DFT results

CdZr3 [Pm-3m] was studied in DFT (PBE), where its density equals 7.223 g/cm3, its average nearest-neighbor distance equals 3.154 Å, its cell parameter a equals 4.461 Å and its average of the 12 shortest interatomic distances from the Cd site equals 3.154 Å.

Ga4AlP5 [I-4] was studied in PET-MAD-S 1.6 (machine-learned potential), where its V/N equals 20 Å³ per atom.

Zn3CdTe4 [P3m1] (uniaxial strain ε = +1.5% along [0001]) was studied in PBE0, where its computed smallest valence-to-conduction band gap at the same k-point equals 2.241 eV.

AlWCO [P3m1] was studied in DFT (PBEsol), where its V/N equals 12 Å³ per atom.

Within DFT (PBEsol), Bi3As5 [R3m] (under 2 GPa pressure) is found to have a change in cell volume of -3.691 %.

Within DFT (LDA), CoPt3Al6 [P3m1] (remark: doubtful: it includes the strain energy of another functional's geometry) is found to have an E_f of -0.9 eV atom⁻¹.

Within DFT (PBEsol), orthorhombic ZnSiN2 [Pna21] (-3% uniaxial strain along [001]) is found to have a cell parameter a of 5.275 Å, a length of lattice vector b of 6.294 Å, a lattice constant c of 4.882 Å, a density of 4.978 g/cm3, an average nearest-neighbor distance of 1.811 Å and a smallest first-neighbour distance of zinc of 2.007 Å. In the lab, ZnSiN2 (Pna21) shows a = 5.246, b = 6.28, c = 5.022 Å (powder XRD, on the paper's own axes).

Within DFT (PBE), AlSc2YN4 [R3m] is found to have an elastic stiffness constant C33 of 414.5 GPa, an elastic stiffness constant C44 of 120.5 GPa, a Voigt-Reuss-Hill Poisson ratio ν_VRH of 0.239, an isotropic aggregate VP of 8.666 km s⁻¹, a polycrystalline shear wave velocity of 5.075 km s⁻¹ and a Debye temperature derived from elastic moduli of 741.5 K.

L12 NiPt3 ((001) plane strained biaxially by +1%) was studied in DFT (PBE), where its density of states within about 0.4 eV of the Fermi energy equals 1.473 states/eV per atom, its largest on-site spin moment equals 0.878 μ_B, its total energy per atom referenced to zero strain equals 2.427 meV atom⁻¹ and its avg. in-plane stress (+ = tension) equals 2.581 GPa.

Na5AgTe3 [P-62m] was studied in DFT (PBEsol), where its E_f equals -0.6 eV atom⁻¹.

Within DFT (PBE), beta-SrBr2 is found to have a V/N of 34 Å³ per atom. In the lab, SrBr2 (P4/n) shows a volume of 32.08 Å³/atom (diffraction).

NiPtCo2Si4 [Pm] was studied in DFT (LDA), where its density of states within about 0.2 eV of the Fermi energy equals 0.261 states/eV per atom.

MoWGe2Si2 [Cm] was studied in PET-OMat-S (machine-learned potential), where its compression modulus equals 182 GPa.

RuCdAs2 [R3m] was studied in DFT (PBEsol), where its density equals 6.548 g/cm3, its average nearest-neighbor distance equals 2.398 Å, its cell parameter a equals 3.975 Å, its lattice constant c equals 20.20 Å and its average of the 4 shortest interatomic distances from the Cd site equals 2.626 Å.

CoRuTaTi [P4mm] was studied in DFT (PBEsol), where its density of states within about 0.2 eV of the Fermi energy equals 0.790 states/eV per atom, its ⟨vF⟩ equals 2.920 10⁵ m/s, its spin polarization around the Fermi energy equals 15.96 % and its largest on-site spin moment equals 1.210 μ_B.

Within DFT (PBE), a freestanding sheet of MoWSe4 is found to have a computed band gap of 1.5 eV.